{"compound": "tetragonal CsAgF3", "space_group": "I4/mcm", "system": "(100) plane strained biaxially by -1.2%", "method": "DFT-PBE", "DOS within ~0.2 eV of EF [states/eV per atom]": 0.215, "strain energy per atom [meV/atom]": 1.108, "average of the two in-plane principal stresses (tension taken as positive) [GPa]": -0.977}
{"compound": "hexagonal NbWCo6", "space_group": "P-6m2", "method": "AM05", "DOS within ~0.2 eV of EF [states/eV per atom]": 0.933}
{"compound": "hexagonal BaLi2", "space_group": "P6/mmm", "method": "DFT-PBEsol", "DOS within ~0.2 eV of EF [states/eV per atom]": 0.748, "average Fermi velocity [10⁵ m/s]": 4.309}
{"compound": "orthorhombic FeNiB2", "space_group": "Imma", "system": "(001) plane strained biaxially by +3%", "method": "DFT-PBE", "DOS within ~0.2 eV of EF [states/eV per atom]": 0.427, "spin polarization near EF [%]": -50.97, "maximum site-projected spin moment [Bohr magnetons]": 0.924}
{"compound": "tetragonal NiCuAl2", "space_group": "P4/mmm", "method": "DFT (LDA)", "DOS within ~0.2 eV of EF [states/eV per atom]": 0.212, "average Fermi velocity [10⁵ m/s]": 9.572, "GH [GPa]": 73.19, "Young's modulus (Voigt–Reuss–Hill average) [GPa]": 191.3, "second-order elastic constant C11 [GPa]": 216.9, "second-order elastic constant C12 [GPa]": 140.8}
{"compound": "Ag2AuAl", "space_group": "P3m1", "system": "at 2.5 GPa", "method": "BLYP", "DOS within ~0.2 eV of EF [states/eV per atom]": 0.218}
{"compound": "orthorhombic Pb4CGe3", "space_group": "Amm2", "method": "TPSS", "DOS within ~0.2 eV of EF [states/eV per atom]": 0.264}
{"compound": "B1 CrN", "method": "DFT (r2SCAN)", "remark": "not the ground state", "DOS within ~0.2 eV of EF [states/eV per atom]": 0.306, "average Fermi velocity [10⁵ m/s]": 2.695, "spin polarization near EF [%]": 73.43, "maximum site-projected spin moment [Bohr magnetons]": 2.892, "experiment": "ordered moment 2.4 μB (for Cr, in the orthorhombic phase below the Néel point, by neutron diffraction)"}
{"compound": "monoclinic Ta3Ge4Si2", "space_group": "C2", "system": "+2.25% shear, axes [010] and [001]", "method": "WC", "DOS within ~0.2 eV of EF [states/eV per atom]": 0.387}
{"compound": "rhombohedral HfTi3NbN5", "space_group": "R3m", "method": "DFT-PBEsol", "DOS within ~0.2 eV of EF [states/eV per atom]": 0.388}
{"compound": "tetragonal Cs2AuInCl6", "space_group": "P4/mmm", "method": "DFT-PBEsol", "remark": "doubtful", "DOS within ~0.2 eV of EF [states/eV per atom]": 0.087}
{"compound": "MoAg", "space_group": "P-6m2", "method": "DFT-PBEsol", "DOS within ~0.2 eV of EF [states/eV per atom]": 0.726, "average Fermi velocity [10⁵ m/s]": 6.003}
{"compound": "monoclinic Si2CGe", "space_group": "Pm", "system": "at p = 1.5 GPa", "method": "SCAN", "DOS within ~0.2 eV of EF [states/eV per atom]": 0.055}
{"compound": "WReS4", "system": "two-dimensional (2D) nanosheet", "method": "DFT (LDA)", "DOS within ~0.2 eV of EF [states/eV per atom]": 0.534}
{"compound": "orthorhombic TiMo", "space_group": "Cmmm", "system": "+3.38% shear, axes [100] and [010]", "method": "WC", "DOS within ~0.2 eV of EF [states/eV per atom]": 1.139, "average Fermi velocity [10⁵ m/s]": 4.620}
{"compound": "hexagonal GdAgGe", "space_group": "P-62m", "method": "DFT-PBEsol", "DOS within ~0.2 eV of EF [states/eV per atom]": 0.156, "spin polarization near EF [%]": -3.75, "maximum site-projected spin moment [Bohr magnetons]": 6.808}
{"compound": "trigonal WCrN2", "space_group": "P-3m1", "method": "DFT-PBEsol", "DOS within ~0.2 eV of EF [states/eV per atom]": 0.686, "average Fermi velocity [10⁵ m/s]": 4.367, "maximum site-projected spin moment [Bohr magnetons]": 0.000}
{"compound": "SbTe", "space_group": "Fm-3m", "method": "DFT-PBEsol", "DOS within ~0.2 eV of EF [states/eV per atom]": 0.657, "average Fermi velocity [10⁵ m/s]": 13.46, "total-energy difference E − E_P-3m1 [meV/atom]": 103.3}
{"compound": "RhPt2Pd2Au3", "space_group": "P2/m", "method": "TPSS", "DOS within ~0.2 eV of EF [states/eV per atom]": 1.087, "spin polarization near EF [%]": -15.92}
{"compound": "body-centered cubic Mo", "method": "revPBE", "DOS within ~0.2 eV of EF [states/eV per atom]": 0.634, "average Fermi velocity [10⁵ m/s]": 7.704, "GH [GPa]": 117.0, "Young's modulus (Voigt–Reuss–Hill average) [GPa]": 303.7, "second-order elastic constant C11 [GPa]": 446.3, "second-order elastic constant C12 [GPa]": 152.9, "experiment": "shear modulus 120 GPa (polycrystal, arc-cast), Young's modulus 330 GPa (bcc, 293 K), C11 463.7 GPa (single crystal, 273 K), C12 176 GPa (bcc)"}
{"compound": "tetragonal Ca2TiFeO6", "space_group": "P4/mmm", "method": "DFT-PBE", "DOS within ~0.2 eV of EF [states/eV per atom]": 0.266, "spin polarization near EF [%]": -84.21, "maximum site-projected spin moment [Bohr magnetons]": 2.212}
{"compound": "Co7Cu", "space_group": "C2/m", "system": "+1% uniaxial strain along [001]", "method": "vdW-DF-C09", "DOS within ~0.2 eV of EF [states/eV per atom]": 1.106, "spin polarization near EF [%]": -71.41, "maximum site-projected spin moment [Bohr magnetons]": 1.596}
{"compound": "orthorhombic ZrMoNi6", "space_group": "Pmm2", "method": "WC", "DOS within ~0.2 eV of EF [states/eV per atom]": 0.813}
{"compound": "rhombohedral Hg2AsCl", "space_group": "R3m", "method": "r²SCAN+rVV10", "DOS within ~0.2 eV of EF [states/eV per atom]": 0.149}